When Pt5Al7 (Amm2) is calculated with EAM (force field), the Voigt–Reuss–Hill shear modulus is 48.75 GPa, the E_VRH is 132.8 GPa, the Poisson's ratio (Hill) is 0.361, the polycrystalline P-wave velocity is 4.617 km s⁻¹, the polycrystalline transverse sound velocity is 2.151 km s⁻¹ and the Debye characteristic temperature from elastic data is 290.5 K.
We ran HSE06 on LaY3Ge2Mo2O16 (C2) (+3% biaxial strain parallel to (010), zero out-of-plane strain) and found that its computed minimum vertical band gap is 3.664 eV.
We ran HSE06 on Ni2AuIn (P4/mmm) and found that its density of electronic states g(E) within roughly 0.2 eV on either side of the Fermi level is 0.174 states/eV per atom and its mean magnitude of the group velocity on the Fermi surface is 6.995 10⁵ m/s.
We ran PBEsol on Ga2Al3O8 (C2/m) (-1.5% uniaxial deformation along [100]) and found that its density of electronic states g(E) within roughly 0.4 eV on either side of the Fermi level is 0.377 states/eV per atom, its ΔE vs. the undeformed cell is 1.365 meV atom⁻¹ and its σ_uniaxial (tensile > 0) is -2.825 GPa.
We ran OFR2 on infinite-layer LaNiO2 (P = 15 GPa) and found that its V/N is 11.8 Å3/atom.
We ran HSE03 on Ag3CuSe2 (R32) ((11-20)-plane biaxial strain: -1%) and found that its computed minimum vertical band gap is 0.618 eV, its ΔE vs. the undeformed cell is 1.171 meV atom⁻¹ and its mean biaxial stress (tension positive) is -0.867 GPa.
We ran PBEsol on C15 PuNi2 and found that its net magnetic moment μ is 1.68 μ_B/atom.
We ran PBEsol+U on Ca2UAs2O10 (C2/m) and found that its computed minimum vertical band gap is 2.959 eV.
When Ca2MnO3 (Immm) (+3.6% uniaxial deformation along [010]) is calculated with r2SCAN+rVV10 (remark: doubtful), the hole conductivity effective mass (directional harmonic mean) is 4.982 m₀.
When PdNi2Sn (P4/mmm) is calculated with HSE06, the computed bandgap is 0.00 eV.
When SrMgAg2In2 (P-3m1) ((0001)-plane biaxial strain: -0.5%) is calculated with HSE06, the density of electronic states g(E) within roughly 0.2 eV on either side of the Fermi level is 0.371 states/eV per atom and the mean biaxial stress (tension positive) is -0.673 GPa.
We ran r2SCAN on Pb2NbO4 (I4/mmm) (remark: doubtful) and found that its lattice parameter c is 13.19 angstrom.
We ran MACE-MPA-0 (machine-learned potential) on MgCd4Se2Te3 (R3m) and found that its bulk modulus K is 36 GPa.
When La2Ag3Pd (Pmm2) is calculated with HSE06, the formation energy per atom is -0.46 eV per atom.
We ran SCAN on Rb2TeI6 (Fm-3m) and found that its computed minimum vertical band gap is 1.788 eV.
In experiments on unstrained W (Im-3m), the volume is 15.85 Å³/atom (diffraction). We ran GFN1-xTB (tight binding) on W (Fd-3m) (+2.25% biaxial strain in the (001) plane) and found that its V/N is 18.6 Å3/atom.